Calculated properties

Ta₈Ir₈Sr₁₅NaO₄₈ [R3] / r2SCAN / mass per unit volume: 8.41 g/cc / energy above the lowest-energy combination of other phases: 13 meV per atom / E_coh: 6.20 eV per atom / Fermi-level density of states: 0.24 per eV per atom
LiNi8Ga3O16 [C2] / r2SCAN+U / net spin moment: 0.36 Bohr magnetons per atom
Ir₃Pd₂Te₉ [Cmcm] / r2SCAN / calculated band-gap energy: 0.00 eV
IrZr₂(111) [I4/mcm] / r2SCAN / surface energy: 2.06 J m⁻²
La₂GeTe [R3̄m] / HSE06 / net spin moment: 0.00 Bohr magnetons per atom
C49 TiSi₂ / r2SCAN / meta-GGA (r2SCAN) adsorption energy for *H: -0.29 eV
W₂Nb₃Si₃C(111) [C2/m] / r2SCAN+rVV10 / WF: 4.15 eV
Ba3GeO5 [P4/mmm] / r2SCAN / formation energy: -2.60 eV per atom
ScBiO₄ [P1̄] / HSE06 / calculated Eg^dir: 2.49 eV / calculated band gap with SOC: 2.49 eV
LaHf2N3 [P63mc] / r2SCAN / volume: 13.3 Å^3/atom
SmTiO3 [Pnma] / HSE06 (remark: 4f levels left out) / calculated band-gap energy: 1.96 eV
La3AlSe6 [Cmc21], As on Se's site / the study of a defect (r2SCAN, against HSE06's band edges, with one trapped carrier's self-interaction removed) / ΔEf of the defect at midgap under optimal growth conditions for its formation: 0.92 eV
Sr3Al2P4 [C2/c] / r2SCAN / incompressibility: 56 GPa
Ga₄ZrTm [C2/m] / r2SCAN / formation energy: -0.66 eV per atom
KPt2Te3 [R-3m] / r2SCAN+rVV10 / incompressibility: 31 GPa
LiCu₄Mg₅S₅O₂₀F₅ [P1̄] / r2SCAN / volume: 11.6 Å^3/atom
Ru₂Si₂O₉ [Cm] / HSE06 / calculated Eg^dir: 2.16 eV
ScP₂O₂N₃ [P2₁/c] / r2SCAN / volume: 10.6 Å^3/atom
SnCu₃ [P6₃/mmc] / r2SCAN / modulus of rigidity (G): 45 GPa / elastic modulus (E): 119 GPa [lab value: SnCu3 (Pmmn): shear modulus = 41.69 GPa (293 K, from Young's modulus and Poisson's ratio measured in compression); SnCu3 (phase not stated): Young's modulus = 133 GPa (296 K)]
Mn40Fe15B [P1] / r2SCAN / volume: 13.3 Å^3/atom
Bi₂Sc₄O [I4/mmm] / r2SCAN / calculated band-gap energy: 0.00 eV
In₄ZnCdLi₄Se₄S₆ [P2₁/m] / r2SCAN+rVV10 / net spin moment: 0.00 Bohr magnetons per atom
Hf₃N(202̄1) [P6₃22] / r2SCAN / WF: 3.17 eV
Sn₂Ni [Fm3̄m] / r2SCAN / formation energy: -0.13 eV per atom